* AgCu3Cs4 in Pmm2: PBEsol formation energy 0.3 eV/atom
* SnCSi in P3m1: optB88-vdW volume 18 Å³/atom
* MgTi2 in C2/m: r2SCAN volume 19 Å³/atom
* NaMoAl2F6 in Fm-3m, on the lattice of NaMoTl2F6: r2SCAN largest spin moment on one atom 1.964 μB
* Cu3BaSi in R3m: PBEsol (remark: without LO-TO splitting) highest zone-center phonon frequency 333 cm-1
* Zn3Zr2Ti in P4/mmm: PET-OMat-S (machine-learned potential) volume 18 Å³/atom
* NbIrIn in P-62m: r2SCAN density of states within about 0.2 eV of the Fermi level 0.393 states/eV per atom
* BiBa2KO5 in Immm, biaxial ε∥ = -2%, (010) plane: HSE06 calculated smallest direct gap 3.135 eV
* Al7NAs6 in R3m: r2SCAN mean electron effective mass 0.19 m_e
* ZrSc2MgN4 in I-42m: r2SCAN+D3(BJ)-ATM mean electron effective mass 1.52 m_e
* KBiTi2O6 in P4mm: r2SCAN calculated smallest direct gap 2.865 eV; vs observed: K0.5Bi0.5TiO3 (alloy, P4mm): optical gap 3.01 eV (ceramic, direct-gap Tauc plot, UV-visible Tauc plot)
* ordered Cd0.2Zn0.8Se0.2Te0.8 in R3m: LDA mean electron effective mass 0.07 m_e
* RhMoZrHf in F-43m: HSE06 bulk modulus 181 GPa
* wurtzite MgTe in P63mc: SevenNet-0 (machine-learned potential) formation energy -0.9 eV/atom; vs observed: formation enthalpy -208 kJ/mol (powder, tabulated experimental enthalpy)
* Cu5Ag in P4/mmm, uniaxial ε_[110] = +1.5%, ε⊥ = 0: PET-OMAD-S (machine-learned potential) (remark: without LO-TO splitting) highest zone-center phonon frequency 238 cm-1
* SnZnAuTi in Pmmm: HSE06 lowest optical phonon at the zone centre (negative if imaginary) 40.65 cm⁻¹
* TiHfN2S in I4mm, biaxial ε∥ = -0.5%, (001) plane: PBEsol+DMFT calculated band gap 1.5 eV
* W5Mo2 in R-3m: EAM (force field) volume 16 Å³/atom
* Sr6AsN in C2/m, -3% uniaxial strain parallel to [100]: PBEsol calculated band gap 0.0 eV
* GaAlTe3 in P21/m: r2SCAN+D3(BJ) volume 32 Å³/atom
* Hf2SnS3Se3 in P3m1, +3% biaxial strain in the (0001) plane: rVV10 lowest optical phonon at the zone centre (negative if imaginary) 18.66 cm⁻¹
* ordered Hg0.5Zn0.5SnSe2 in C2/m: PBEsol lowest optical phonon at the zone centre (negative if imaginary) 43.93 cm⁻¹
* double perovskite TaLaCa2O6: r2SCAN mean electron effective mass 1.19 m_e
* CuMo3 in Cmmm: r2SCAN bulk modulus 234 GPa
* TlIrZrMg in F-43m: PET-OMat-S (machine-learned potential) (remark: without LO-TO splitting) highest zone-center phonon frequency 266 cm-1
* B4PAs2Sb in R3m, +0.5% biaxial strain in the (11-20) plane: GFN1-xTB (tight binding) volume 14 Å³/atom
* Cu2PdNi5 in I4/mmm: r2SCAN lowest optical phonon at the zone centre (negative if imaginary) 103.6 cm⁻¹
* ordered MgSe0.75Te0.25 in R3m: PBEsol elastic Debye temperature 222.4 K
* Au3Cu5 in Cmmm: WC density of states within about 0.2 eV of the Fermi level 0.299 states/eV per atom
* Rb3FrTe2 in P-4m2: r2SCAN+rVV10 volume 53 Å³/atom
* Al6P5As in C222, +1.6% uniaxial strain along [010]: HSE06 calculated smallest direct gap 2.171 eV
* ordered MoSSe0.5Te0.5 in Cm: r2SCAN+D3(BJ) shortest distance from S to its first shell of neighbours 2.410 Å, longest distance from S to its first shell of neighbours 2.420 Å